- HfSc$_{2}$Te$_{4}$ in #65, biaxially strained by +2% in the (001) plane: r2SCAN+SOC mean density of states in a window of roughly ±0.2 eV centred on E$_{F}$ 0.632 states/eV per atom
- HfNbTa2C4 in P2/m: PET-OMat-S (machine-learned potential) B$_{0}$ 284 GPa
- KOsF$_{6}$ (potassium hexafluoroosmate(V)) in #148: AM05 mean atomic volume 16.5 A^3/atom; vs experiment: volume = 15.14 Å³/atom (diffraction)
- Sc$_{2}$B in #164: HSE06+D3(BJ) mean density of states in a window of roughly ±0.2 eV centred on E$_{F}$ 0.560 states/eV per atom, average electron speed at the Fermi level 3.449 10⁵ m/s
- NiPdCaP$_{2}$ in #119: hybrid DFT (HSE06) mean atomic volume 15.4 A^3/atom
- Ca4Ga2Al in R-3m: SevenNet-0 (machine-learned potential) B$_{0}$ 29 GPa
- Co$_{5}$Si in #38: HISS (remark: doubtful: the cell isn't fully relaxed) computed VBM–CBM gap 0.00 eV
- Na2LiPSe4 in I-4: DFT (PBEsol) mean atomic volume 24.1 A^3/atom